Computed values

Gd2MoO6 (I-42m) by PBEsol+SOC => maximum site-projected spin moment 6.741 μB, maximum absolute site-resolved orbital moment m_orb 0.017 μB
FeIr6Cu (P4/mmm) by DFT-HSE06 => near-Fermi-level density of states (DOS, window half-width ≈ 0.2 eV) 0.638 states/eV per atom, spin polarization around the Fermi energy -22.00 %, maximum site-projected spin moment 3.615 μB
Fe6CoNi5 (P2/m) by EAM (force field) => G_VRH 50.81 GPa, aggregate Young's modulus Y (VRH) 135.9 GPa, polycrystalline Poisson's ratio ν (Hill average) 0.337, isotropic aggregate VP 4.970 km/s, polycrystalline transverse sound velocity 2.462 km/s, θD from elastic constants 366.1 K
TiRuAl5 (P4/mmm), -2% biaxial strain in the (001) plane by DFT-r2SCAN => near-Fermi-level density of states (DOS, window half-width ≈ 0.2 eV) 0.353 states/eV per atom, strain energy 9.251 meV atom⁻¹, mean biaxial stress (tension positive) -4.694 GPa
MgPbSnS3 (P3m1) by DFT (LDA) => enthalpy of formation -0.86 eV atom⁻¹
H5NCl2 (Imm2), +1.8% shear strain between [010] and [001] by DFT (LDA) (remark: doubtful) => hole conductivity effective mass (directional harmonic mean) 2.019 m₀
SiV (Fm-3m) by AM05 => V/N 14.1 Å³ per atom
Zn3As2 (R-3c) by DFT-r2SCAN => ρ 6.148 g/cm3, mean nearest-neighbour (NN) spacing 2.469 Å, unit-cell edge length a 6.375 Å, lattice constant c 15.93 Å, mean distance d_avg of the 6 nearest atoms from the As site 2.586 Å [expt.: Zn3As2 (tetragonal): density = 5.528 g/cm³]
Ba2S3Zn (Pnma), +0.8% biaxial strain in the (001) plane by DFT-HSE06 => theoretical energy gap 2.93 eV [expt.: unstrained Ba2S3Zn (Pnma): band gap = 3.18 eV (powder, optical absorption spectrum)]
Al2S2Se3 (Cm), +1% uniaxial strain along [010] by PET-OMAD-S+D3(BJ) (machine-learned potential) => strain energy 0.751 meV atom⁻¹, tension-positive uniaxial stress 1.147 GPa
IrO4Ru (Cmmm), +3% uniaxial strain along [010], other dimensions held by PBEsol+DMFT => largest long-lived d-shell local moment in the paramagnetic state 0.414 μB, maximum instantaneous local moment of a d shell 1.530 μB, mass enhancement m*/m 1.300
BaSn5 (P6/mmm) by DFT-r2SCAN => unit-cell edge length a 5.397 Å, lattice constant c 7.235 Å, ρ 6.651 g/cm3, mean nearest-neighbour (NN) spacing 3.140 Å [expt.: a = 5.368, c = 7.097 Å (hexagonal, AlB2-derived variant, 300 K, powder x-ray diffraction with Si internal standard)]
HfMn2MoO8 (Cmmm) by DFT-PBEsol => lowest optical-branch frequency at the BZ center (negative for an imaginary mode) 108.6 cm⁻¹
CdTiSeO6 (P-31c) by OFR2 => hole conductivity effective mass (directional harmonic mean) 1.580 m₀
alpha-TeO2 (P41212), +3% biaxial strain in the (001) plane, other dimensions held by DFT-r2SCAN => strong-absorption edge at α = 10 × 10⁴ cm⁻¹ 3.726 eV, R(589 nm) 16.45 %, n(589 nm) 2.365, imaginary part of the refractive index at 589 nm 0.000, n(193 nm) 1.786, imaginary part of the refractive index at 193 nm 1.357 [expt.: unstrained TeO2 (P41212): refractive index = 2.26 (at 633 nm)]
LuN3W (R3c) by DFT-HSE06 => theoretical minimum direct energy gap 2.692 eV
SSeTl4 (C2/m), -1.6% biaxial strain in the (010) plane by DFT-HSE06 => theoretical energy gap 0.00 eV
SnTi2 (P63/mmc) by DFT-HSE06 => V/N 17.9 Å³ per atom [expt.: volume = 17.81 Å³/atom (diffraction)]
Mn4RhPt (F-43m) by SCAN (remark: not the ground state) => magnetic moment per atom 1.03 μB/atom
Cu5Pt3 (P4mm) by MS-PBEl (remark: doubtful: it includes the strain energy of another functional's geometry) => enthalpy of formation -0.09 eV atom⁻¹
Ba3Nb2O9Sr (P-3m1) by DFT-r2SCAN (remark: doubtful) => hole conductivity effective mass (directional harmonic mean) 1.844 m₀
FeS2Se2W (C2/m) by HLE17 => near-Fermi-level density of states (DOS, window half-width ≈ 0.2 eV) 0.569 states/eV per atom, spin polarization around the Fermi energy -3.87 %, maximum site-projected spin moment 3.151 μB
SnWS4 (Pmma) by DFT-r2SCAN (remark: doubtful: the cells may differ in a second way, such as a distortion that only some of them made, so their differences needn't come from the stated change) => near-Fermi-level density of states (DOS, window half-width ≈ 0.4 eV) 0.308 states/eV per atom
MnSnTe4Tl2 (I-42m), -2% biaxial strain in the (001) plane by DFT-r2SCAN => maximum site-projected spin moment 4.370 μB, strain energy 3.980 meV atom⁻¹, mean biaxial stress (tension positive) -0.943 GPa
MgCu2SiS4 (Pmn21), +1.5% biaxial strain in the (100) plane by MACE-MPA-0+D3(BJ) (machine-learned potential) => V/N 18.6 Å³ per atom [expt.: unstrained MgCu2SiS4 (Pmn21): volume = 18.83 Å³/atom (293 K, diffraction)]
D019 Co3W (P63/mmc), +1.6% biaxial strain in the (10-10) plane, other dimensions held by DFT-r2SCAN => near-Fermi-level density of states (DOS, window half-width ≈ 0.2 eV) 0.526 states/eV per atom, spin polarization around the Fermi energy 12.84 %, maximum site-projected spin moment 0.886 μB
As2STe2 (R-3m), on the lattice of Sc2STe2 by DFT-HSE06 => theoretical minimum direct energy gap 1.069 eV
Ag3BiSe4 (Pmm2) by DFT-r2SCAN => ρ 6.204 g/cm3, mean nearest-neighbour (NN) spacing 2.605 Å
CeLi2In (P4/mmm), +3% shear strain between [001] and [100] by DFT-r2SCAN (remark: doubtful: the cell may not be fully relaxed) => mean nearest-neighbour (NN) spacing 2.891 Å, minimum first-shell coordination distance d_min of In 2.845 Å
AlScSe4Sr (P4/nbm) by DFT-HSE06 => theoretical minimum direct energy gap 3.535 eV
Ca3In3O14Si2Ta (P321) by DFT-PBEsol => enthalpy of formation -2.59 eV atom⁻¹
CoNi3PtGe (P3m1) by DFT-r2SCAN => magnetic moment per atom 0.48 μB/atom